{"compound": "CdGaAsSe", "space_group": "R3m", "method": "PBEsol", "remark": "doubtful: the gap is so narrow that the bands may be crossed or inverted", "theoretical smallest direct gap [eV]": 0.133}
{"compound": "V2Mn3Si", "space_group": "R-3m", "method": "PBEsol", "transverse speed of sound in a polycrystal [km/s]": 3.899, "elastic Debye temperature [K]": 572.4}
{"compound": "ZnN", "space_group": "F4̄3m", "method": "rVV10", "density of states within about 0.4 eV of the Fermi level [states/eV per atom]": 0.767}
{"compound": "ordered Sn₀.₂Ge₀.₈S₀.₂Se₀.₈", "space_group": "R3m", "system": "-3% axial strain along [0001] at fixed cross-section", "method": "PBEsol", "remark": "doubtful: it relaxed to a cell whose proportions differ from the given one's by over 8%", "energy relative to the unstrained cell [meV/atom]": 3.998, "uniaxial stress, positive in tension [GPa]": -2.021}
{"compound": "ZnTe", "space_group": "F-43m", "system": "+1.5% uniaxial strain along [111]", "method": "LDA+SOC", "volume [Å³ per atom]": 27, "measured": "unstrained ZnTe (F-43m): volume = 28.22 Å³/atom (diffraction)"}
{"compound": "ordered In₀.₂₅Al₀.₇₅P₀.₂₅Sb₀.₇₅", "space_group": "R3m", "method": "PBEsol", "elastic Debye temperature [K]": 282.4}
{"compound": "Y2In3Al3", "space_group": "Pmmm", "method": "MS-PBEl", "formation energy [eV per atom]": -0.4}
{"compound": "Li₃N", "space_group": "Pm3̄m", "method": "r2SCAN", "lowest optical phonon at the zone centre (negative if imaginary) [cm⁻¹]": 265.3}